Computed values

When AgGaSeTe in Cc (-2.4% biaxial strain parallel to (001)) is calculated with PBEsol, the volume is 26.5 Å³/atom.
We ran LAK on a 2D form of moly disulfide (ε_biax = +4% in plane) and found that its lowest optical phonon at the zone centre (negative if imaginary) is 264.3 cm⁻¹.
When α-germanium(II) telluride (-0.8% biaxial strain parallel to (0001)) is calculated with MACE-MPA-0 (machine-learned potential), the energy relative to the unstrained cell is 0.764 meV/atom and the mean in-plane stress, positive in tension is -0.526 GPa.
When Sm2Ru15Co2 in R-3m is calculated with PBE, the formation energy is 0.13 eV/atom.
When anti-Ruddlesden-Popper Ca4Sb2O is calculated with PET-OMAD-S (machine-learned potential), the shear modulus (Hill average) is 33.92 GPa, the Young's modulus (Hill average) is 83.28 GPa, the elastic constant C11 is 102.0 GPa, the elastic constant C12 is 29.51 GPa, the elastic constant C13 is 25.61 GPa and the elastic constant C33 is 94.01 GPa.
When rock-salt RbI in Fm-3m is calculated with PBEsol, the hole mass (harmonic mean over directions) is 1.054 m_e.
When Hg2Zn2S3Se in P3m1 is calculated with PBE, the elastic constant C44 is 18.33 GPa, the Poisson's ratio (Hill average) is 0.333, the longitudinal speed of sound in a polycrystal is 3.651 km/s, the transverse speed of sound in a polycrystal is 1.826 km/s and the elastic Debye temperature is 210.8 K.
We ran revTPSS on In2GaSbAs2 in Imm2 and found that its formation energy is -0.15 eV/atom.
When a 2D form of NbWS4 (ε_biax = +1.5% in plane) is calculated with GFN1-xTB (tight binding), the lowest optical phonon at the zone centre (negative if imaginary) is 103.2 cm⁻¹.
We ran PBE on Zn2SeTe in R3m and found that its elastic constant C33 is 93.93 GPa, its elastic constant C44 is 20.22 GPa, its Poisson's ratio (Hill average) is 0.307, its longitudinal speed of sound in a polycrystal is 3.856 km/s, its transverse speed of sound in a polycrystal is 2.036 km/s and its elastic Debye temperature is 226.3 K.
When orthorhombic ZnGeN2 in Pna21 (+1.2% biaxial strain in the (010) plane) is calculated with SevenNet-0 (machine-learned potential), the volume is 11.9 Å³/atom. Experimentally, unstrained ZnGeN2 (Pna21) has a volume of 11.40 Å³/atom (diffraction).
We ran rigid-ion Morse (force field) on Ca2ZrSnO6 in P4/mmm and found that its lowest optical phonon at the zone centre (negative if imaginary) is -208.2 cm⁻¹.
We ran PBEsol on ordered In0.625Al0.375P in R3m (R3m site ordering, fraction of unlike pairs = 38%) and found that its energy relative to the R3m order with 25% unlike pairs is -1.332 meV/atom.
We ran SCAN on ordered Sn0.25Ge0.25Si0.5O2 in Pmmm and found that its mean electron effective mass is 0.31 m_e.
We ran AM05 on titanium(IV) carbide in Fm-3m (at the lattice parameters of HfC) and found that its density of states within about 0.2 eV of the Fermi level is 0.179 states/eV per atom, its mean Fermi velocity is 5.247 10⁵ m/s, its shear modulus (Hill average) is 99.78 GPa, its Young's modulus (Hill average) is 224.9 GPa, its elastic constant C11 is 186.6 GPa and its elastic constant C12 is 57.55 GPa. In the lab, unstrained TiC (NaCl type, Fm-3m) shows a Young's modulus of 451 GPa (298 K). In the lab, unstrained TiC (face centered cubic, Fm-3m) shows a shear modulus of 186 GPa.
When Na2BiNbO6 in R3 (on the lattice of Na2TaNbO6) is calculated with PBE, the mean electron effective mass is 0.50 m_e.
When ordered Sn0.3Ge0.6Si0.1 in R3m is calculated with PBEsol, the formation energy is 0.06 eV/atom.
When ordered In0.5Ga0.5Se in P-6m2 is calculated with PBE+D3(BJ), the formation energy is -0.50 eV/atom.
When ordered W0.5Mo0.5SSe in P3m1 (+4.5% equibiaxial strain in (0001), other strain components zero) is calculated with PBE0@PBE, the computed band gap is 1.47 eV. Experiment gives W0.5Mo0.5SSe (alloy, P63/mmc) an optical gap of 1.74 eV (nanostructure, UV-Vis absorbance).
When hcp Co in P63/mmc is calculated with PBE (remark: without LO-TO splitting), the highest zone-center phonon frequency is 233 cm-1.
We ran r2SCAN on Ag3Cu3Sn2 in Pm (+0.8% biaxial strain parallel to (001)) and found that its density of states within about 0.2 eV of the Fermi level is 0.227 states/eV per atom, its energy relative to the unstrained cell is 0.504 meV/atom and its mean in-plane stress, positive in tension is 0.668 GPa.
When alpha-gallium(III) arsenate in P3_121 (+3% biaxial strain parallel to (11-20)) is calculated with LDA, the computed band gap is 2.80 eV.
When titanium(IV) oxide(B) in C2/m (-3% axial strain in the [010] direction) is calculated with GFN1-xTB (tight binding) (remark: doubtful), the mean electron effective mass is 2.40 m_e. In experiments on unstrained TiO2 (anatase, I41/amd), the electron mass is 1 m_e (approximate).
When TiCo2Be in Fm-3m is calculated with PBEsol, the density is 6.910 g/cm³, the mean distance to the nearest neighbour is 2.389 Å, the lattice constant a is 5.517 Å and the mean distance from the Be site to its 8 nearest neighbours is 2.389 Å.
We ran PBE on Se in Pm-3m (at 1 GPa) and found that its volume is 22.3 Å³/atom. Experiment gives Se (P21/c) at ambient pressure a volume of 28.47 Å³/atom (173 K, diffraction).
When tetragonal strontium titanium trioxide is calculated with revPBE, the computed band gap is 1.78 eV. As measured, it has a band gap of 3.2 eV (single crystal, 4.2 K, spectroscopic ellipsometry).
When ScBSb2 in Cm is calculated with PBE, the density is 5.852 g/cm³, the mean distance to the nearest neighbour is 2.368 Å, the lattice constant a is 17.23 Å, the lattice constant b is 3.716 Å, the lattice constant c is 8.533 Å and the β of the conventional cell is 111.2 °.
We ran HSE06 on 2H-stannic sulfide in P-3m1 (ε = +2% along [1-100], all other strain components zero) and found that its computed smallest direct gap is 2.242 eV. Experiment gives unstrained SnS2 (CdI2 type (C6), P-3m1) a smallest direct gap of 2.88 eV (direct transition, optical absorption).
We ran PBEsol on SnSi4Ge5 in I-4m2 (+1% uniaxial strain along [110]) and found that its mean transverse strain is -0.277 %.
When Ta2O5 in Cmmm (+0.75% biaxial strain in the (001) plane) is calculated with PBE, the volume is 14.3 Å³/atom. In the lab, unstrained Ta2O5 (Pmmm) shows a volume of 12.73 Å³/atom (diffraction).
We ran PBEsol on Mg2GeO2S2 in Cm (+1.2% biaxial strain parallel to (001)) and found that its computed band gap is 1.08 eV.
We ran PBE on Nb3Pb in Pm-3n (at the lattice parameters of Nb3Al) (remark: doubtful: the average over energy may be far from the value at the Fermi level itself, and can even change the other way) and found that its density of states within about 0.2 eV of the Fermi level is 1.275 states/eV per atom.